Computed values

Q: What does vdW-DF-cx give for GePbO2 in P4mm?
A: The volume is 16.3 Å³ per atom.

Task: estimate the HSE06@PBE result for wurtzite ZnSe in P63mc ((0001)-plane biaxial strain: +3%, cell clamped out of plane).
Answer: theoretical band gap Eg 2.13 eV
Measurements on unstrained ZnSe (wurtzite, P63mc) find a band gap of 2.8 eV.

Q: What does PBEsol give for a sheet of GeS (+3% biaxial strain in its plane)?
A: The theoretical minimum direct band gap is 2.061 eV.

Task: estimate the PBEsol result for cuprite Cu2O ([111] axis strained uniaxially by +1.5%).
Answer: lattice parameter a 4.233 Å, density ρ 6.268 g/cc, nearest-neighbor distance averaged over all atoms 1.833 Å, shortest O nearest-neighbour distance 1.833 Å, first-shell O bond distance (max.) 1.835 Å and average transverse strain -0.731 %
When unstrained Cu2O (Pn-3m) is measured, the density is 6.1 g/cm³. When unstrained Cu2O (cubic, Pn-3m) is measured, a = 4.26 Å.

Task: estimate the r2SCAN result for Cd5S2SeTe2 in R3m ([0001] axis strained uniaxially by -0.75%).
Answer: volume 29.7 Å³ per atom

Q: What does rSCAN give for NbP in Fm-3m?
A: The average DOS within approximately ±0.2 eV of the Fermi level is 0.671 states/eV per atom.

Q: What does MACE-MPA-0 (machine-learned potential) give for Hf3Ni2Si3 in Cmcm (under biaxial strain of +1% in the (001) plane)?
A: The strain energy is 2.851 meV atom⁻¹ and the ⟨σ∥⟩ (tension positive) is 2.945 GPa.

Task: estimate the PBEsol result for GaFeO3 in R-3.
Answer: formation energy from the elements -1.56 eV atom⁻¹

Task: estimate the PBEsol result for GeSi3O8 in C2/m (-1% uniaxial strain along [001]).
Answer: volume 8.3 Å³ per atom

Q: What does PBE give for Co9Zn7Sb2As6 in Fm-3m?
A: The volume is 15.2 Å³ per atom.

Q: What does LDA give for TiSiC2 in R3m?
A: The volume is 11.4 Å³ per atom.

Q: What does HSE06 give for ScInGa2O6 in P-3m1 (under biaxial strain of +1% in the (0001) plane)?
A: The theoretical band gap Eg is 3.70 eV.

Q: What does r2SCAN give for Y2ScAlO6 in P-6m2 (under biaxial strain of +0.5% in the (0001) plane)?
A: The volume is 12.7 Å³ per atom.

Task: estimate the PET-OMat-S (machine-learned potential) result for ordered GeSe0.5Te0.5 in R-3m.
Answer: volume 24.9 Å³ per atom

Q: What does SevenNet-l3i5 (machine-learned potential) give for WGeSi in I4mm (under biaxial strain of +0.75% in the (001) plane)?
A: The lowest ω_opt(Γ) (< 0 if imaginary) is 151.2 cm⁻¹.

Q: What does PBEsol give for FeAsO3 in R3m (remark: not the ground state)?
A: The net magnetic moment μ is 0.98 Bohr magnetons per atom.

Q: What does SevenNet-l3i5 (machine-learned potential) give for FeCdSb2S2 in Pm?
A: The compression modulus is 77 GPa.

Q: What does PET-OMat-S (machine-learned potential) give for ordered TiGa0.5Al0.5 in Pmm2 ([100] axis strained uniaxially by +1.5%)?
A: The strain energy is 1.380 meV atom⁻¹ and the σ (uniaxial, tension positive) is 1.817 GPa.

Q: What does PBEsol give for a two-dimensional structure of ordered GaSe0.5S0.5?
A: The formation energy from the elements is -0.61 eV atom⁻¹.

Task: estimate the PBE result for ordered Sc0.5In0.5N in C2/m ([001] axis strained uniaxially by +0.8%).
Answer: volume 12.4 Å³ per atom

Q: What does MEAM (force field) give for D022 VPd3 (under biaxial strain of -1.2% in the (001) plane)?
A: The volume is 14.4 Å³ per atom.
When unstrained VPd3 (I4/mmm) is measured, the volume is 14.34 Å³/atom (diffraction).

Q: What does GFN1-xTB (tight binding) give for PbRu3O8 in C2/m (-3% uniaxial strain along [001])?
A: The volume is 11.7 Å³ per atom.

Task: estimate the GFN1-xTB (tight binding) result for CuPt-ordered Ga2PAs in R3m.
Answer: volume 23.1 Å³ per atom

Q: What does PET-OMat-S (machine-learned potential) give for Hf3ScTi4Si8 in Pm?
A: The compression modulus is 142 GPa.